DFT results

Compound; Space group; System; Method; Remark; Result; experiment
bcc Fe; Im3̄m, #229; -; DFT-PBE; -; Debye characteristic temperature from elastic data 486.3 K; Debye temperature 453 K (calorimetric, heat capacity Debye fit)
CoMnPt₆; P4mm, #99; +1% [100] uniaxial strain; DFT-PBEsol; -; "c 7.686 angstrom; theoretical density 18.59 g/cc; mean nearest-neighbour distance 2.703 angstrom; shortest Co–X distance (X in the first shell) 2.681 angstrom; first-shell Co bond distance (max.) 2.738 angstrom; mean transverse strain ε_trans -0.345 %"; -
rock-salt AgCl; -; keeping the NaCl lattice; DFT-PBE; -; "average high-frequency dielectric constant 4.840; directionally averaged long-wavelength refractive index 2.200; birefringence Δn (ne − no) 0.000"; "unstrained AgCl (Fm-3m): electronic permittivity 4; unstrained AgCl (halite structure, Fm-3m): refractive index 2.06 (at 589 nm)"
AgW₃; P2/m, #10; -; DFT (LDA); -; calculated E_gap 0.0 eV; -
Cu₇MnSb₄; Amm2, #38; -2% [001] uniaxial strain; DFT-PBE; -; "mean density of states in a window of roughly ±0.4 eV centred on EF 0.395 states/eV per atom; spin polarisation of the electronic states near the Fermi level -14.70 %; largest atomic spin magnetic moment 3.121 μ_B; elastic strain energy 2.117 meV/atom; axial stress under uniaxial loading (tensile positive) -1.972 GPa"; -
K2NiF4-type Ba₂O₄Pb; -; at 15 GPa; DFT-PBE; -; relative change in volume ΔV/V0 -12.17 %; -
BiSb₅Se₃Te₆; -; 2D sheet, uniaxially strained by +1.5% along a shortest lattice vector, transverse dimensions unchanged; revPBE+D3(BJ); -; electron affinity χ 4.4 eV; -
IrNbS; Pmn2₁, #31; -; PET-MAD-S 1.6+D3(BJ) (machine-learned potential); -; "Hill-averaged shear modulus GH 63.59 GPa; polycrystalline Young's modulus (Hill) 168.1 GPa; Poisson's ratio (Voigt–Reuss–Hill average) 0.322; longitudinal wave speed cL in a polycrystal 4.964 km s⁻¹; S-wave velocity of the polycrystalline material 2.545 km s⁻¹; Debye characteristic temperature from elastic data 324.6 K"; -
TeZn; P6₃mc, #186; uniaxial ε_[112̄0] = +1.5%, ε⊥ = 0; DFT-PBEsol; -; average electron effective mass 0.08 m₀; unstrained TeZn (cubic, F-43m): electron mass 0.122 m_e
SrV2P4O14; P-1; +0.75% uniaxial strain along [010]; DFT-PBEsol; -; magnetic moment per atom 0.2 μ_B/atom; -
PbSnI4; R-3m; -; r²SCAN+rVV10; -; "Hill-averaged shear modulus GH 7.07 GPa; polycrystalline Young's modulus (Hill) 18.20 GPa; single-crystal elastic constant C11 27.84 GPa; single-crystal elastic constant C12 10.20 GPa; single-crystal elastic constant C13 8.73 GPa"; -
CdZnTe2; P3m1; -0.75% biaxial strain in the (0001) plane; PBE+D3(BJ); -; V/N 31 Å3/atom; -
tetragonal FLaO; P4/nmm, #129; -; DFT-PBE; -; heat of formation -3.8 eV per atom; FLaO (R-3m): formation enthalpy -1211 kJ/mol, or -4.184 eV/atom (powder, 298 K, oxide melt drop solution calorimetry)
AlGaIn₂N₄; P3m1, #156; -1.2% [0001] uniaxial strain; GFN1-xTB (tight binding); -; V/N 15 Å3/atom; -
CeYIr6B4; P6/mmm; -; DFT-PBE; -; "mean density of states in a window of roughly ±0.4 eV centred on EF 0.629 states/eV per atom; spin polarisation of the electronic states near the Fermi level 14.47 %; largest atomic spin magnetic moment 0.199 μ_B"; -
Sn2GeSiO8; Cmm2; -; SevenNet-l3i5 (machine-learned potential); -; heat of formation -1.8 eV per atom; -
wurtzite BeS; -; -; DFT (LDA); -; calculated E_gap 4.7 eV; BeS (F-43m): band gap 5.5 eV
AsCrS₄; -; 2D sheet, +2.25% in-plane biaxial strain; DFT-r2SCAN; not the ground state; "largest atomic spin magnetic moment 3.007 μ_B; elastic strain energy 7.523 meV/atom; avg. in-plane σ2D (tension > 0) 1.540 N/m"; -
O₂Si; Cc, #9; -; DFT-PBE; -; calculated lowest direct band-gap energy E_dir 6.386 eV; O2Si (P42/mnm): optical gap 8.75 eV (single crystal, 290 K, optical absorption threshold)
F₃Fe; Pm3̄m, #221; +0.8% (001) biaxial strain; PBE+U; -; V/N 15 Å3/atom; unstrained F3Fe (R-3c): volume 12.98 Å³/atom (diffraction)
SnGe3Se4; Pm; -0.75% biaxial strain in the (001) plane; rev-vdW-DF2; -; average electron effective mass 0.22 m₀; -
BaTe₃Zr; P6₃/mmc, #194; -; DFT-PBE; -; V/N 35 Å3/atom; -
AlPb2NbO6; Pmm2; on the lattice of ScPb2NbO6; DFT-PBE; doubtful; average electron effective mass 1.32 m₀; -
CaClF; F4̄3m, #216; -; GLLB-SC; -; calculated E_gap 10.9 eV; -
CSi; P6₃/mmc, #194; at 8 GPa; GFN1-xTB (tight binding); doubtful: it relaxed to a cell whose proportions differ from the given one's by over 8%; softest optical mode frequency at q = 0 (negative if unstable) 28.06 cm^-1; -
Sb₂Se₂Te; -; 2D sheet, +2.25% in-plane biaxial strain; DFT-PBEsol; doubtful; ionization potential 5.6 eV; -
Al₄CdCuO₈; F4̄3m, #216; -1% (001) biaxial strain; vdW-DF; -; largest atomic spin magnetic moment 0.585 μ_B; -
AlInO₃; R32, #155; -1.2% (101̄0) biaxial strain; DFT-PBE; -; "elastic strain energy 3.262 meV/atom; average in-plane stress (σxx + σyy)/2 (tensile > 0) -3.830 GPa"; -
rock-salt NaF; Fm-3m; -; PW91; -; calculated lowest direct band-gap energy E_dir 6.083 eV; band gap 11.5 eV
Ga₄SSe₂Te; P3m1, #156; -4.5% biaxial strain in (0001), no Poisson relaxation; PBE+D3(BJ); -; softest optical mode frequency at q = 0 (negative if unstable) 25.61 cm^-1; -
FeO; Fm-3m; -2% biaxial strain in the (001) plane; DFT (LDA); -; V/N 9 Å3/atom; unstrained FeO (Fm-3m): volume 10.12 Å³/atom (298 K, diffraction)
MnPS₃; -; 2D sheet, +0.75% in-plane biaxial strain; PET-OMat-S (machine-learned potential); -; "elastic strain energy 0.922 meV/atom; avg. in-plane σ2D (tension > 0) 0.591 N/m"; -